Simulation summary

Compound, Space group, System, experimental value, Method, Result
In₃Ga₂N₂As₃, "Cm, monoclinic", -, -, EV93, "near-Fermi-level density of states (DOS, window half-width ≈ 0.2 eV) 0.050 states/eV per atom"
C22F14, P21/c, -1% biaxial strain in the (010) plane, "C22F14 (P21/c): a = 15.51, b = 4.49, c = 11.449 Å (single crystal, single-crystal diffraction, on the paper's own axes)", HSE06+D3, cell length a 15.26 angstrom; lattice constant b 4.598 angstrom; c-axis lattice parameter 11.48 angstrom; calculated density 2.188 g/cm^3; mean distance to the closest neighbouring atom 1.345 angstrom; shortest F–neighbor distance in the first coordination shell 1.325 angstrom